1. tetragonal Sc2AlN3 (I4/mmm, No. 139): PET-OMat-S (machine-learned potential) volume 10.7 A^3/atom
2. trigonal ordered Mg0.25Hg0.75S (P3m1, No. 156): MACE-MPA-0 (machine-learned potential) volume 26.1 A^3/atom
3. tetragonal silver niobate: GGA-PBEsol volume 11.9 A^3/atom [expt.: AgNbO3 (Pbcm): volume = 12.15 Å³/atom (292 K, diffraction)]
4. orthorhombic carbon (Fmmm, No. 69): rev-vdW-DF2 volume 8.8 A^3/atom [expt.: volume = 8.74 Å³/atom (diffraction)]
5. tetragonal MnCo (P4/mmm, No. 123): GGA-PBEsol volume 10.1 A^3/atom
6. 3C-silicon carbide: SevenNet-0 (machine-learned potential) volume 10.5 A^3/atom [expt.: volume = 10.35 Å³/atom (diffraction)]
7. ZrSiO4 (I41/amd): rigid-ion Morse (force field) volume 10.9 A^3/atom [expt.: volume = 10.88 Å³/atom (diffraction)]
8. chalcopyrite ZnGeAs2 (I-42d): GGA-PBE volume 23.5 A^3/atom [expt.: volume = 22.40 Å³/atom (diffraction)]
9. rhombohedral GaInO3 (R-3, No. 148): GGA-PBEsol volume 11.1 A^3/atom [expt.: GaInO3 (P63/mmc): volume = 11.42 Å³/atom (diffraction)]
10. monoclinic Y3Sc2InN6 (Cm, No. 8): GGA-PBEsol volume 13.0 A^3/atom
11. monoclinic InGa2Al3P6 (Cm, No. 8): PET-MAD-S 1.6 (machine-learned potential) volume 21.2 A^3/atom
12. monoclinic PbSiSn2 (Cm, No. 8): GGA-PBEsol volume 32.1 A^3/atom
13. monoclinic Ta3Al3C5 (Cm, No. 8): RPBE volume 11.6 A^3/atom
14. monoclinic Mg3Zn3S2Se3Te (Pm, No. 6): r²SCAN volume 24.2 A^3/atom
15. rhombohedral PbSiGe2 (R3m, No. 160): GGA-PBE volume 27.3 A^3/atom
16. BaSrTa2N2O4 (I-42m): MACE-MPA-0 (machine-learned potential) volume 13.9 A^3/atom